DFT results

formula  space group  case  lab value  theory  remark  result
Mg2CdZnO4  C2/m  -  -  GGA-PBEsol  without LO-TO splitting  highest phonon wavenumber at q = 0 (without LO–TO splitting) 538 cm^-1
Ge2 Hf1 Si2 Zr3  No. 6  in the HfTi₃Si₂Ge₂ lattice  -  optB86b-vdW  -  D(E) averaged from about 0.2 eV below to about 0.2 eV above E_F 0.203 states/eV per atom
C3 Hf2 Mo2 N1  No. 160  -  -  GGA-PBE  -  D(E) averaged from about 0.2 eV below to about 0.2 eV above E_F 0.335 states/eV per atom
Hf1 O4 Zr1  No. 115  -  -  GGA-PBE  without LO-TO splitting  highest phonon wavenumber at q = 0 (without LO–TO splitting) 637 cm^-1
Ag2 Ge1 O4 Pb1  No. 164  under 2 GPa  -  LDA  -  volume per atom 14.2 Å³/atom
Bi1 Fe1 O6 Pb1 Ti1  No. 44  (001)-plane biaxial strain: +3%  -  GGA-PBEsol  -  effective mass of electrons 1.42 mₑ
Cd3 S5 Te1 Zn3  No. 156  -  -  r²SCAN  -  a-axis lattice constant 4.068 angstrom; c 20.02 angstrom; mass density 4.755 g/cm^3; avg. NN distance r_NN 2.412 angstrom
MoN  P-6m2  on the lattice of TaN  -  BLYP  -  D(E) averaged from about 0.2 eV below to about 0.2 eV above E_F 0.611 states/eV per atom; avg. Fermi velocity v_F 5.639 10⁵ m/s
In2 S1 Se1  No. 160  -  -  PBE+D3  -  C33 33.92 GPa; C44 10.62 GPa
Al1 Ga3 O8 Zn2  No. 166  +1.5% biaxial strain in (0001), no Poisson relaxation  -  MACE-MPA-0 (machine-learned potential)  -  energy difference ΔE with respect to the unstrained lattice 5.905 meV per atom; mean in-plane stress (negative in compression) 5.785 GPa
Cd1 Cu2 Mg1 O4  No. 6  ordered Pm structure with 46% unlike-atom pairs  -  r²SCAN  -  net magnetization 0.24 μB per atom
WS2  P63/mmc  +2% biaxial strain in the (0001) plane, other dimensions held  -  PET-OMat-S+D3(BJ) (machine-learned potential)  -  lowest zone-centre optic mode frequency (negative when imaginary) 20.77 cm^-1
Nb1 Si6 W2  No. 21  -  -  RPBE  -  D(E) averaged from about 0.2 eV below to about 0.2 eV above E_F 0.252 states/eV per atom
Ga2 In1 N6 Sc3  No. 8  (001)-plane biaxial strain: -0.75%  -  MACE-MPA-0 (machine-learned potential)  -  energy difference ΔE with respect to the unstrained lattice 1.182 meV per atom; mean in-plane stress (negative in compression) -2.316 GPa
C1 N3 Nb1 W3  No. 8  (001)-plane biaxial strain: -3%  -  MACE-MPA-0 (machine-learned potential)  -  energy difference ΔE with respect to the unstrained lattice 41.59 meV per atom; mean in-plane stress (negative in compression) -21.99 GPa
Ba1 Ca1 O6 Ti2  No. 99  in the BaSrTi₂O₆ lattice  -  GGA-PBE  without LO-TO splitting  highest phonon wavenumber at q = 0 (without LO–TO splitting) 814 cm^-1
orthorhombic TaNi₃  -  -  -  GGA-PBEsol  -  ΔH_f -0.38 eV per atom
Hf3 O8 Ti1  No. 115  under 12 GPa  -  GW (G0W0@PBE)  -  calculated bandgap energy 4.08 eV
Re1 S2 Ta1 Te2  No. 156  -  -  rev-vdW-DF2  -  D(E) averaged from about 0.2 eV below to about 0.2 eV above E_F 0.901 states/eV per atom
La2Ti2O5Se  P4/mmm  -  -  GGA-PBEsol  -  volume per atom 14.1 Å³/atom
MgZnO2  R-3m  -  -  LDA  -  ΔH_f -2.42 eV per atom
Pa3 Sb4  No. 220  ε_[110] = +1%, uniaxial  -  MACE-MPA-0 (machine-learned potential)  -  volume per atom 27.1 Å³/atom
InAlSb2  P3m1  -1.5% biaxial strain in the (0001) plane, other dimensions held  -  GGA-PBEsol  -  effective mass of electrons 0.05 mₑ
Pb8 S1 Se7  No. 47  -  -  rev-vdW-DF2  -  calculated bandgap energy 0.31 eV
Al2 Ba1 O6 Ti1  No. 155  -  -  r²SCAN  -  volume per atom 10.8 Å³/atom
LiInO2  R-3m  -0.75% uniaxial strain along [0001]  LiInO2 (I41/amd): optical gap = 4.0 eV (from a Tauc plot, at an unstated temperature, by diffuse reflectance, on a powder)  HSE06@PBE  -  calculated bandgap energy 3.88 eV
S3 Ta1 Te1 Ti1  No. 156  under 0.5 GPa  -  r²SCAN+D3(BJ)  -  a-axis lattice constant 3.448 angstrom; c 12.32 angstrom; mass density 5.924 g/cm^3; avg. NN distance r_NN 2.492 angstrom; ⟨d_NN⟩ (Ti site, 3-fold coordination) 2.373 angstrom
2H-SiC  -  (0001)-plane biaxial strain: -0.75%  -  GGA-PBE  -  strain perpendicular to the (0001) plane 0.139 %
Ba1 Hf2 O6 Sr1  No. 123  +3% biaxial strain in (110), no Poisson relaxation  -  GGA-PBEsol  -  effective mass of electrons 0.47 mₑ
MnFe4Co3  Cmm2  -0.75% biaxial strain in the (001) plane  -  GGA-PBE  -  d_max from Fe to its first coordination shell 2.476 angstrom; strain perpendicular to the (001) plane 0.525 %
cassiterite (SnO₂)  -  under 8 GPa  -  GGA-PBE  -  directionally averaged hole effective mass (harmonic mean) 1.471 mₑ
Sn2Ge3C3  P3m1  -  -  LAK  -  D(E) averaged from about 0.2 eV below to about 0.2 eV above E_F 0.071 states/eV per atom